Computed values

* orthorhombic Co3PtSi8 [Pmmm]: PET-OMat-S (machine-learned potential) (remark: without LO-TO splitting) maximum zone-center phonon frequency (no LO-TO splitting) 412 cm⁻¹
* WNb [Pm-3m]: DFT (LDA) (remark: without LO-TO splitting) maximum zone-center phonon frequency (no LO-TO splitting) 238 cm⁻¹
* PtS2, 2D slab: GFN1-xTB (tight binding) (remark: without LO-TO splitting) maximum zone-center phonon frequency (no LO-TO splitting) 325 cm⁻¹
* zinc-blende CdS: PET-OMAD-S (machine-learned potential) (remark: without LO-TO splitting) maximum zone-center phonon frequency (no LO-TO splitting) 232 cm⁻¹; vs experiment: CdS (F-43m): highest zone-centre phonon 246 cm⁻¹ (film, 4.1 nm, 100 K, in situ resonant Raman)
* trigonal LaYSc2O6 [P3m1]: MACE-MPA-0 (machine-learned potential) (remark: without LO-TO splitting) maximum zone-center phonon frequency (no LO-TO splitting) 612 cm⁻¹
* ZrRh3 [Pm-3m], on the lattice of VRh3: SevenNet-0 (machine-learned potential) (remark: without LO-TO splitting) maximum zone-center phonon frequency (no LO-TO splitting) 259 cm⁻¹
* trigonal Te [P3121], -1.5% biaxial strain in the (10-10) plane: r2SCAN+D4 (remark: without LO-TO splitting) maximum zone-center phonon frequency (no LO-TO splitting) 142 cm⁻¹; vs experiment: unstrained Te (hexagonal (trigonal) tellurium, P3121): highest zone-centre phonon 141.1 cm⁻¹ (Raman)
* cubic Cs4I3Br [Im-3m], at 1.5 GPa: DFT-PBE (remark: without LO-TO splitting) maximum zone-center phonon frequency (no LO-TO splitting) 83 cm⁻¹
* trigonal Ga3PAsSb [P3m1]: PET-OMAD-S (machine-learned potential) (remark: without LO-TO splitting) maximum zone-center phonon frequency (no LO-TO splitting) 346 cm⁻¹
* ZrTa2C3 [P-3m1], +2.4% uniaxial strain along [0001]: PET-OMAD-S (machine-learned potential) (remark: without LO-TO splitting) maximum zone-center phonon frequency (no LO-TO splitting) 658 cm⁻¹
* ZnTe, +2% biaxial strain in the (001) plane: DFT-PBEsol (remark: without LO-TO splitting) maximum zone-center phonon frequency (no LO-TO splitting) 181 cm⁻¹; vs experiment: unstrained ZnTe (zinc blende, F-43m): highest zone-centre phonon 177 cm⁻¹ (single crystal, 300 K, off-resonance Raman)
* rock-salt HfN [Fm-3m]: DFT-PBE (remark: without LO-TO splitting) maximum zone-center phonon frequency (no LO-TO splitting) 487 cm⁻¹